YBO2Se (Cmc21): theory against experiment

Band gap
- calculated, AM05: 2.34 eV
- calculated, SCAN: 2.80 eV
- calculated, HSE06: 3.28 eV
- calculated, SG4: 2.31 eV
- calculated, revTPSS: 2.50 eV
- calculated, evGW0@r2SCAN: 4.48 eV
- calculated, LMBJ: 3.36 eV
- calculated, B1WC: 3.37 eV
- calculated, LDA: 2.22 eV
- calculated, GW (G0W0 from r2SCAN): 4.22 eV
- calculated, r2SCAN: 2.77 eV
- calculated, PBE: 2.39 eV
- calculated, TASK: 3.72 eV
- calculated, PBEsol: 2.29 eV
- lab: 3.45 eV (optical)